Simulation summary

TiW (Cmmm), ε_biax = -3% in the (001) plane, all other strains zero by PBE (remark: without LO-TO splitting) → highest zone-center phonon 263 cm-1
NiAg (R-3m), +0.5% uniaxial deformation along [0001] by SevenNet-l3i5 (machine-learned potential) (remark: without LO-TO splitting) → highest zone-center phonon 225 cm-1
WMoGeSi3 (Amm2) by PET-OMat-S (machine-learned potential) (remark: without LO-TO splitting) → highest zone-center phonon 399 cm-1
tungsten(VI) sulfide (WS3) (Pm-3m), ε_biax = +4.5% in the (001) plane, all other strains zero by r²SCAN (remark: without LO-TO splitting) → highest zone-center phonon 317 cm-1
Ta2Zr3C5 (P-6m2) by SevenNet-l3i5 (machine-learned potential) (remark: without LO-TO splitting) → highest zone-center phonon 709 cm-1
ZrCoGe2Si2 (C2) by MACE-MPA-0 (machine-learned potential) (remark: without LO-TO splitting) → highest zone-center phonon 331 cm-1
rock-salt strontium monotelluride (Fm-3m) by MACE-MPA-0 (machine-learned potential) (remark: without LO-TO splitting) → highest zone-center phonon 110 cm-1
copper tungsten sulfide (Cu2WS4), 2D form, +2% in-plane uniaxial strain perpendicular to the shortest lattice vector by PBEsol (remark: without LO-TO splitting) → highest zone-center phonon 452 cm-1
anatase titanium(IV) oxide, +1% biaxial strain parallel to (001) by LDA (remark: without LO-TO splitting) → highest zone-center phonon 618 cm-1 [experimental value: unstrained TiO2 (anatase, I41/amd): highest zone-centre phonon = 639 cm⁻¹ (powder, Raman)]
titanium monosilicide (TiSi) (Cmmm), -2.4% biaxial strain parallel to (100) by PBE (remark: without LO-TO splitting) → highest zone-center phonon 372 cm-1
Mo3Ru6Co (P3m1) by PET-OMat-S (machine-learned potential) (remark: without LO-TO splitting) → highest zone-center phonon 246 cm-1
GeSi3 (Imm2) by GFN1-xTB (tight binding) (remark: without LO-TO splitting) → highest zone-center phonon 437 cm-1 [experimental value: Si0.75Ge0.25 (diamond-type random alloy, Fd-3m): highest zone-centre phonon = 502 cm⁻¹ (film, 300 K, Raman scattering)]
palladium monoselenide (PdSe) (P6_3/mmc) by r²SCAN (remark: without LO-TO splitting) → highest zone-center phonon 177 cm-1
silicon(IV) oxide (SiO2) (P6_222), +2.4% biaxial strain parallel to (0001) by PBE (remark: without LO-TO splitting) → highest zone-center phonon 1136 cm-1 [experimental value: unstrained SiO2 (P42/mnm): highest zone-centre phonon = 966.2 cm⁻¹ (Raman)]
B6AsSb5 (P3m1) by SevenNet-0 (machine-learned potential) (remark: without LO-TO splitting) → highest zone-center phonon 585 cm-1
indium monoantimonide-I, -2% biaxial strain parallel to (111) by PBE+D4 (remark: without LO-TO splitting) → highest zone-center phonon 182 cm-1 [experimental value: unstrained InSb (zinc blende, F-43m): highest zone-centre phonon = 180 cm⁻¹ (Raman spectroscopy)]